Computed values

cesium niobium oxide CsNbO3 (space group R3m)
functional: r²SCAN+D3(BJ)-ATM
volume: 15.2 Å³ per atom
lab value: CsNbO3 (P21/c): volume = 18.67 Å³/atom (diffraction)

HfPtSi (space group P-62m)
functional: SevenNet-l3i5 (machine-learned potential)
volume: 16.3 Å³ per atom
lab value: HfPtSi (Pnma): volume = 15.91 Å³/atom (diffraction)

Fe-Ir-Cu compound FeIr6Cu (space group P4/mmm), -3.6% strain applied along the [110] axis
functional: rVV10
volume: 14.1 Å³ per atom

C6H10Cl4N4Pt (space group P-1)
functional: rVV10
volume: 12.4 Å³ per atom
lab value: volume = 12.15 Å³/atom (293 K, diffraction)

PbCdSn2TeSe3 (space group Pmm2)
functional: GGA-PBEsol
volume: 27.0 Å³ per atom

Ba3Ga2Ge2 (space group Immm)
functional: GGA-PBEsol
volume: 30.0 Å³ per atom

Cd2Zn4S2TeSe3 (space group Cm), -2% strain applied along the [001] axis
functional: r²SCAN
volume: 24.3 Å³ per atom

CuAgMgSiSe2Te2 (space group C2)
functional: r²SCAN
volume: 26.3 Å³ per atom

Co-Ru compound Co8Ru (space group I4/mmm)
functional: r²SCAN
volume: 11.3 Å³ per atom

vanadium selenide V5Se2 (space group I4/mmm)
functional: optPBE-vdW
volume: 16.1 Å³ per atom

barium cobalt zinc nitride Ba2CoZnN2 (space group Pmmm)
functional: PET-OMat-S (machine-learned potential)
volume: 20.3 Å³ per atom

V4Mn3 (space group R-3m)
functional: r²SCAN
volume: 11.9 Å³ per atom

Pb6SSe4Te (space group P3m1), (0001)-plane biaxial strain: -2.4%
functional: HSE06
volume: 28.9 Å³ per atom

Sn3Si2C3 (space group Fmm2)
functional: MACE-MPA-0 (machine-learned potential)
volume: 17.1 Å³ per atom

iron palladium selenide FePdSe4 (space group P2_1/c)
functional: GGA-PBEsol
volume: 17.2 Å³ per atom

TaRh3Co3Al (space group Amm2)
functional: MACE-MPA-0 (machine-learned potential)
volume: 13.4 Å³ per atom